Calculated properties

[LDA] orthorhombic Ni-Ag-Cu compound Ni3AgCu4 (space group Pmm2) (remark: doubtful: it includes the strain energy of another functional's geometry): formation energy per atom = 0.09 eV atom⁻¹
[rVV10] Te2AsPS (space group C2/m): formation energy per atom = 0.01 eV atom⁻¹
[PBEsol] rhombohedral yttrium lutetium oxide YLuO3 (space group R3c): formation energy per atom = -3.59 eV atom⁻¹
[r2SCAN] orthorhombic manganese gallium boride MnGaB (space group Cmmm): formation energy per atom = -0.20 eV atom⁻¹
[r2SCAN] monoclinic strontium calcium aluminum oxide SrCaAl2O5 (space group Cm): formation energy per atom = -3.29 eV atom⁻¹
[LDA] triclinic CCsN4O2 (space group P-1) (remark: doubtful: it includes the strain energy of another functional's geometry): formation energy per atom = -0.47 eV atom⁻¹
[r2SCAN] RbNbS3 (space group Cmc21) (remark: doubtful: it includes the strain energy of another functional's geometry): formation energy per atom = -1.28 eV atom⁻¹
[PBEsol] Pt4Zn3Ga (space group I4/mmm): formation energy per atom = -0.59 eV atom⁻¹
[r2SCAN] Cs3ClBr2 (space group P-3m1): formation energy per atom = -2.16 eV atom⁻¹
[SevenNet-l3i5 (machine-learned potential)] tetragonal Ru-Ni-Pt-Al compound Ru4NiPt3Al8 (space group I4/mmm): formation energy per atom = -0.86 eV atom⁻¹
[optB88-vdW] orthorhombic Cd4HgS4Se (space group Imm2) (remark: doubtful: it includes the strain energy of another functional's geometry): formation energy per atom = -0.64 eV atom⁻¹
[rVV10] monoclinic iridium nickel selenide IrNiSe4 (space group C2/m): formation energy per atom = -0.25 eV atom⁻¹
[PET-OMat-S (machine-learned potential)] orthorhombic Cd3Mg2S4Se (space group Imm2): formation energy per atom = -0.93 eV atom⁻¹
[PET-OMAD-S (machine-learned potential)] orthorhombic zirconium palladium silicide ZrPd2Si2 (space group Cmc21): formation energy per atom = -0.87 eV atom⁻¹
[PBEsol] famatinite-type Cu3SbSe4: formation energy per atom = -0.16 eV atom⁻¹; vs experimental value: formation enthalpy = -178 kJ/mol (at 298 K, by electromotive force measurements)
[PBEsol] triclinic Co4S3Sb4Te (space group P1): formation energy per atom = -0.37 eV atom⁻¹
[HSE06] rhombohedral Ta-Ti-V-W compound TaTi3V6W2 (space group R3m): formation energy per atom = 0.00 eV atom⁻¹
[r2SCAN] VNbO4 (space group Pmma): formation energy per atom = -2.67 eV atom⁻¹
[r2SCAN] tetragonal Sc-Pd-Cu compound Sc2PdCu2 (space group P4/mbm): formation energy per atom = -0.43 eV atom⁻¹
[HSE06] tetragonal GeLu2Te (space group I-42d): formation energy per atom = -0.71 eV atom⁻¹
[GAM] orthorhombic AsBiNi4Sb2Zr3 (space group I222): formation energy per atom = -0.24 eV atom⁻¹
[MACE-MPA-0 (machine-learned potential)] Rb4AlIn5 (space group I4mm): formation energy per atom = -0.09 eV atom⁻¹
[r2SCAN] orthorhombic O3SiZn (space group Pnma): formation energy per atom = -2.29 eV atom⁻¹; vs experimental value: O3SiZn (phase not stated): formation enthalpy = -294.6 kcal/mol, or -2.555 eV/atom (298 K)
[BEEF-vdW] trigonal Ni-Pt-Sn compound Ni7PtSn8 (space group P-3m1) (remark: doubtful: it includes the strain energy of another functional's geometry): formation energy per atom = -0.25 eV atom⁻¹